Computed values

Within PET-OMat-S (machine-learned potential), Ga3InSc2N6 in Pm (+1.5% biaxial strain in the (010) plane, other dimensions held) is found to have a strain energy of 6.848 meV atom⁻¹ and a mean in-plane normal stress in the tension-positive convention of 6.403 GPa.
Within rev-vdW-DF2, MnCrP2S6 in C2 (+0.5% biaxial strain in the (001) plane) is found to have a net spin moment of 0.70 μB per atom.
ice VIII (dihydrogen monoxide) (+1% biaxial strain in the (001) plane) was studied in HSE06@PBE, where its theoretical min. direct gap equals 7.488 eV. In the lab, unstrained H2O (ice, P63/mmc) shows an optical gap of 7.4 eV (ultraviolet absorption edge).
Within revPBE, Cd5SeTe4 in R3m (+1.6% biaxial strain in the (0001) plane, other dimensions held) is found to have a theoretical min. direct gap of 0.521 eV. As measured, unstrained Cd5SeTe4 (alloy, F-43m) has a band gap of 1.43 eV (photoluminescence).
AlIn3SbP3 in Pmm2 was studied in MS2 (remark: doubtful: it includes the strain energy of another functional's geometry), where its enthalpy of formation equals -0.26 eV per atom.
CuCoTa2 in P4/mmm was studied in PET-OMat-S (machine-learned potential), where its lowest optical phonon frequency at Γ (imaginary shown as negative) equals 92.10 1/cm.
Ni3FeSi8 in Cmmm was studied in DFT-PBEsol, where its atomic volume equals 12.8 Å³ per atom.
Within DFT-PBEsol, L21 AlFe2Mn (+2.4% uniaxial strain along [110], other dimensions held) (remark: not the ground state) is found to have an average nearest-neighbor distance ⟨dNN⟩ of 2.424 Å, a min. Mn–1NN distance of 2.423 Å and a distance from manganese to the furthest atom in its first coordination sphere of 2.466 Å.
Zn2SbBr in R-3m was studied in DFT-PBE, where its compression modulus equals 53 GPa.
MoZr2HfC2N2 in Cm (+2.25% biaxial strain in the (001) plane, other dimensions held) was studied in MACE-MPA-0 (machine-learned potential), where its strain energy equals 16.47 meV atom⁻¹ and its mean in-plane normal stress in the tension-positive convention equals 8.984 GPa.
Within MACE-MPA-0+D3(BJ) (machine-learned potential), Al7As4Sb3 in R3m is found to have a Hill shear modulus of 28.80 GPa, an isotropic Young's modulus in the Voigt–Reuss–Hill (VRH) scheme of 76.38 GPa, an elastic stiffness constant C11 of 116.0 GPa, an elastic stiffness constant C12 of 51.02 GPa, an elastic stiffness constant C13 of 48.58 GPa and an elastic stiffness constant C33 of 130.7 GPa.
TiVO4 in I-4m2 (+2.25% shear strain between [110] and [001]) was studied in DFT (LDA), where its average DOS within approximately ±0.2 eV of the Fermi level equals 0.566 states/eV per atom, its spin polarisation of the electronic states near the Fermi level equals 86.10 %, its maximum spin magnetic moment on a single atom equals 0.826 μB, its strain energy equals 0.862 meV atom⁻¹ and its τ_shear equals 1.138 GPa.
Within DFT (LDA), dibismuth triselenide in Pnma (-1.5% biaxial strain in the (010) plane) is found to have an atomic volume of 26.7 Å³ per atom. When unstrained Bi2Se3 (Pnma) is measured, the volume is 28.11 Å³/atom (diffraction).
Si7Ge in P-43m was studied in DFT-r2SCAN, where its Hill shear modulus equals 67.90 GPa, its isotropic Young's modulus in the Voigt–Reuss–Hill (VRH) scheme equals 164.3 GPa, its elastic stiffness constant C11 equals 163.7 GPa, its elastic stiffness constant C12 equals 59.60 GPa and its elastic stiffness constant C44 equals 81.13 GPa.
niobium monophosphide in I4_1md (+1.5% uniaxial strain along [001]) was studied in DFT-PBEsol, where its lowest optical phonon frequency at Γ (imaginary shown as negative) equals 183.1 1/cm.
Within HSE03, K3PS2Se2 in Fmm2 is found to have a theoretical min. direct gap of 2.971 eV.
Within PBE0@PBE, a two-dimensional structure of InBi2SbS6 is found to have a theoretical Eg of 2.18 eV.
Within Stillinger-Weber (force field), CdZnTe2 in R3m is found to have a compression modulus of 48 GPa.
Within MACE-MPA-0 (machine-learned potential), AlGaIn2O6 in Cm (remark: without LO-TO splitting) is found to have a maximum zone-center phonon frequency (no LO-TO splitting) of 723 1/cm.
SbNbS4 in P3m1 (on the lattice of SbVS4) was studied in DFT-PBEsol, where its average DOS within approximately ±0.2 eV of the Fermi level equals 0.575 states/eV per atom.
Within DFT-PBEsol, Al2YLaO6 in P-3m1 is found to have a theoretical Eg of 3.31 eV.
Within DFT (LDA), CdZnSSe in R3m is found to have a hole effective mass (harmonic mean over directions) of 0.230 m_e.
AlTa4C3 in P6_3/mmc (-1.2% biaxial strain in the (0001) plane) was studied in CHGNet 0.3.0 (machine-learned potential), where its atomic volume equals 12.8 Å³ per atom. As measured, unstrained AlTa4C3 (P63/mmc) has a volume of 12.64 Å³/atom (293 K, diffraction).
Within PET-OMAD-S (machine-learned potential), Pt3S4Se2 in P-3m1 (remark: doubtful: it includes the strain energy of another functional's geometry) is found to have an enthalpy of formation of -0.38 eV per atom.